{"compound": "CuPt-ordered Ga2PAs", "space_group": "R3m", "system": "(11-20) surface, 3.9 Å film", "experiment": "bulk Ga2PAs (alloy, F-43m): band gap 2.0 eV (300 K)", "method": "GGA-PBEsol", "calculated E_gap [eV]": 1.6}
{"compound": "BN", "space_group": "F-43m", "system": "(110) surface, 7.7 Å film", "experiment": "bulk BN (zinc blende, F-43m): band gap 6.1 eV (indirect)", "method": "GGA-PBEsol", "calculated E_gap [eV]": 2.4}